* Ti3Al5 (space group Pmmm), neutral Ti-on-Al antisite (site 1 of 4), 32-atom cell: PBE electronic density of states near the Fermi level (within about 0.4 eV) 0.651 states/eV per atom
* Co2 Fe1(001) slab (space group I4/mmm), film 21.3 angstroms in thickness: PBEsol electron work function 4.71 eV
* Hf4PtCd (space group C2/m), (100) surface, 5.6 Å film: PBEsol specific surface energy 2.74 J m⁻²
* Ge3 N8 Si3 (space group Cc): PBE a 8.048 angstrom, b-axis length 13.90 angstrom, c-axis lattice parameter 5.827 angstrom, β (conventional cell) 90.83 °
* Br1 Cl1 F2 Rb4 (space group P4/m): r2SCAN mean electronic dielectric constant ε_∞ 2.320
* Mn1 P1 S2 Se1, 2D slab: HSE06 (remark: not the ground state) net spin moment 1.00 μB/atom
* β-MgPd3 (space group Pm-3m), (111) surface, 9.0 Å film: PBEsol electron work function 4.63 eV
* Mo3 Se8 Ta1, Bi_{Mo} center (site 2 of 3) in a sheet, 1 out of 9: optB86b-vdW electronic density of states near the Fermi level (within about 0.4 eV) 0.396 states/eV per atom
* Ag1 Br1 Cl3 Li3(100) slab (space group I4mm), film 5.2 angstroms in thickness: PBE electron affinity (EA) 3.12 eV
* Mn1 P1(001) slab (space group Pnma), film 5.8 angstroms in thickness: PBEsol (remark: doubtful) specific surface energy 2.61 J m⁻²
* NiCu2 (space group I4/mmm): PW91 mean atomic volume 11.5 A^3/atom
* Cd1 Mg1 O6 Si1 Sn1 (space group R3), neutral V_{Mg} center, 70-atom cell, chemical potentials of the pure elements: r2SCAN E_form 8.88 eV
* In1 S1 Sb1 Te2 (space group R3m): PBE+D3(BJ) mean atomic volume 27.6 A^3/atom
* Mo1 Ti1 (space group Cmmm), neutral Ti_{Mo} center, 32-site supercell: PBEsol electronic density of states near the Fermi level (within about 0.4 eV) 1.142 states/eV per atom
* As, Te_{As} center in a sheet, 1 out of 32: HSE06 electron affinity (EA) 3.83 eV
* InGaAlSb3 (space group Imm2), (100) surface, 8.9 Å film: HSE06@PBE theoretical E_g 1.16 eV
* MnCoB2 (space group Pmn21): SevenNet-0 (machine-learned potential) mean atomic volume 8.0 A^3/atom
* Ag9 Ga1 Sn2 (space group P-3m1): r2SCAN density 9.677 g/cm^3, average nearest-neighbor distance ⟨d_NN⟩ 2.910 angstrom, a 5.932 angstrom, c-axis lattice parameter 7.196 angstrom, average distance d_avg from Ga to the 12 nearest atoms 2.932 angstrom, average distance d_avg from Sn to the 12 nearest atoms 2.969 angstrom
* Sr (space group Im-3m): WC electronic density of states near the Fermi level (within about 0.4 eV) 1.339 states/eV per atom
* ScGa2AlN4 (space group Cm): SevenNet-l3i5 (machine-learned potential) formation energy per atom -0.79 eV/atom
* Al1 In2 N3(010) slab (space group Imm2), film 5.1 angstroms in thickness: PBEsol average nearest-neighbor distance ⟨d_NN⟩ 1.965 angstrom, film thickness (nucleus to nucleus) 3.231 angstrom, min. internuclear distance 1.913 angstrom
* Ga1 Ru3(0001) slab (space group P6_3/mmc), film 10.8 angstroms in thickness: PBEsol specific surface energy 1.92 J m⁻²
* Cu3 Sn1 (space group Pmmn): PBE mean atomic volume 14.6 A^3/atom [measured: volume = 14.05 Å³/atom (diffraction)]
* Cd4 Mg1 S1 Te4 (space group Cm), neutral V_{Cd} center (site 4 of 4), 30-site supercell: PBE+D3(BJ) (remark: doubtful) net spin magnetisation per cell 0.343 μ_B, highest spin magnetic moment among all atomic sites 0.060 μ_B
* Hf1 Pt1 Se4 (space group C2/m), 2D slab, 1L nanosheet: HSE06@PBE IP 5.54 eV
* Cu1 Ti1(11-20) slab (space group P-6m2), film 6.8 angstroms in thickness: PBE electronic density of states near the Fermi level (within about 0.2 eV) 1.298 states/eV per atom
* C2 Si1 Ti1 (space group P3m1), Sb_{Si} center (site 1 of 2), 1 out of 8: PBE substitution energy E_sub 2.44 eV
* As3 F3 Ni2 P2 (space group Cm): LDA (remark: doubtful: it includes the strain energy of another functional's geometry) formation energy per atom -0.65 eV/atom
* C3Si (space group R3m), (11-20) surface, 5.7 Å film: PBE0@PBE theoretical E_g 1.91 eV
* O1 S2 Sb2 (space group C2/m), 2D slab, 1L nanosheet: HSE06@PBE theoretical E_g 2.74 eV
* Pt10AuAlP2 (space group Pmmm), neutral Pt vacancy (12-fold site), 28-atom cell: PW91 (remark: doubtful) electronic density of states near the Fermi level (within about 0.4 eV) 0.449 states/eV per atom
* WZ InP(10-10) slab, film 14.3 angstroms in thickness: r2SCAN (remark: doubtful: it includes the strain energy of another functional's geometry) specific surface energy 0.64 J m⁻² [measured: InP (F-43m): surface energy = 0.86 J/m² ((110) face, fracture surface energy)]